{"compound": "W3Te4", "space_group": "P6_3/m, no. 176", "system": "+3% uniaxial deformation along [1-100]", "method": "HSE06", "calculated Eg [eV]": 0.00}
{"compound": "ZrV2S4Se2", "space_group": "P-3m1, no. 164", "system": "ε_biax = -1.5% in the (0001) plane", "method": "rVV10+SOC", "calculated Eg [eV]": 0.00}
{"compound": "Li2Be2PAs", "space_group": "P4mm, no. 99", "method": "HSE06", "calculated Eg [eV]": 1.68}
{"compound": "TlHfS2Cl", "space_group": "P2_1/m, no. 11", "system": "-3% uniaxial deformation along [010]", "method": "OFR2", "calculated Eg [eV]": 1.38}
{"compound": "RbNa2CuSe2", "space_group": "I4mm, no. 107", "method": "B3LYP", "calculated Eg [eV]": 3.07}
{"compound": "CoPt8", "space_group": "I4/mmm", "system": "+1.5% biaxial strain in the (001) plane", "method": "r2SCAN+rVV10", "calculated Eg [eV]": 0.00}
{"compound": "Ti2BC", "space_group": "Amm2", "method": "r2SCAN+SOC", "calculated Eg [eV]": 0.00}
{"compound": "ordered Hf0.5Zr0.5S2", "space_group": "P-3m1, no. 164", "system": "superlattice period 1 + 1", "method": "HSE06+D3(BJ)", "calculated Eg [eV]": 1.69}
{"compound": "HgPSeS2", "space_group": "C2/m, no. 12", "system": "same cell size and shape as ZnPSeS2", "method": "DD-PBE0", "calculated Eg [eV]": 1.63}
{"compound": "AuC2N3", "space_group": "Cmcm", "system": "+2.4% biaxial strain in the (001) plane, other dimensions held", "method": "r2SCAN+D3(BJ)", "calculated Eg [eV]": 2.67}
{"compound": "In5NP3As", "space_group": "Imm2, no. 44", "system": "-3% uniaxial deformation along [100]", "method": "r2SCAN-L", "calculated Eg [eV]": 0.00}
{"compound": "PbZn3TeSSe2", "space_group": "Cm, no. 8", "method": "HLE17", "calculated Eg [eV]": 1.83}
{"compound": "B2Al4N3As3", "space_group": "P3m1, no. 156", "method": "r2SCAN+rVV10+SOC", "calculated Eg [eV]": 0.00}
{"compound": "ordered Sr0.75Ca0.25S", "space_group": "Pm-3m, no. 221", "method": "HSE06", "calculated Eg [eV]": 3.45}
{"compound": "SrAg2PbCl6", "space_group": "R-3, no. 148", "system": "uniaxial ε_[1-100] = +1.5%, ε⊥ = 0", "method": "HSE06", "remark": "doubtful: the k-points may have missed a band edge, or a crossing of bands", "calculated Eg [eV]": 4.64}
{"compound": "tetragonal perovskite KNbO3", "system": "+1% uniaxial deformation along [001]", "method": "r²SCAN", "calculated Eg [eV]": 2.01}
{"compound": "ordered Ge0.5Si0.5O2", "space_group": "I-4, no. 82", "method": "HSE06", "calculated Eg [eV]": 6.83}
{"compound": "LaSO3Cl", "space_group": "P21/m", "method": "r2SCAN+D3(BJ)-ATM", "calculated Eg [eV]": 4.67}
{"compound": "V6CuAu", "space_group": "Pm-3, no. 200", "method": "r²SCAN", "calculated Eg [eV]": 0.00}
{"compound": "SiO2", "space_group": "C2, no. 5", "system": "ε_biax = -2.4% in the (010) plane", "method": "HISS", "calculated Eg [eV]": 8.57, "measured": "unstrained SiO2 (phase not stated): band gap = 9.0 eV (indirect)"}
{"compound": "HfNbAsP", "space_group": "P63mc", "system": "on the lattice of HfZrAsP", "method": "vdW-DF3-opt1", "calculated Eg [eV]": 0.00}
{"compound": "AuAsTe4", "space_group": "C2/m, no. 12", "method": "vdW-DF3-opt1", "calculated Eg [eV]": 0.00}
{"compound": "Al3PSb2", "space_group": "I-4m2", "system": "-1% biaxial strain in the (110) plane", "method": "r2SCANh", "calculated Eg [eV]": 1.59}
{"compound": "CsRbBr2", "space_group": "R-3m", "method": "HSE06", "calculated Eg [eV]": 5.45}
{"compound": "wurtzite InAs", "space_group": "P63mc", "system": "-4.5% biaxial strain in the (0001) plane", "method": "r2SCAN+D4", "remark": "doubtful: the gap is so narrow that the bands may be crossed or inverted", "calculated Eg [eV]": 0.11, "measured": "InAs (wurtzite, P63mc): band gap = 0.48 eV (nanostructure, 10 K, polarized photocurrent spectroscopy)"}
{"compound": "Fr2Na3ICl4", "space_group": "Cm, no. 8", "method": "HSE06", "remark": "doubtful: this method may have relaxed the cell to another structure than the given one", "calculated Eg [eV]": 5.01}
{"compound": "CsRb2KS2", "space_group": "P-4m2, no. 115", "method": "DD-PBE0", "calculated Eg [eV]": 4.11}
{"compound": "Ca2Os2SiGeC", "space_group": "Cm, no. 8", "method": "r2SCAN+SOC", "calculated Eg [eV]": 0.00}
{"compound": "ordered W0.5Mo0.5O2", "space_group": "Cmmm, no. 65", "system": "uniaxial ε_[001] = -2.25%, ε⊥ = 0", "method": "TPSS", "calculated Eg [eV]": 0.00}
{"compound": "In3GaSe3S", "space_group": "Cm, no. 8", "system": "+1% uniaxial deformation along [001]", "method": "HISS", "calculated Eg [eV]": 1.64}
{"compound": "Ag2PbSnCl6", "space_group": "R3", "method": "r2SCAN+SOC", "calculated Eg [eV]": 2.69}
{"compound": "Pb2CdSnTe4", "space_group": "R-3m, no. 166", "method": "HSE06", "calculated Eg [eV]": 0.51}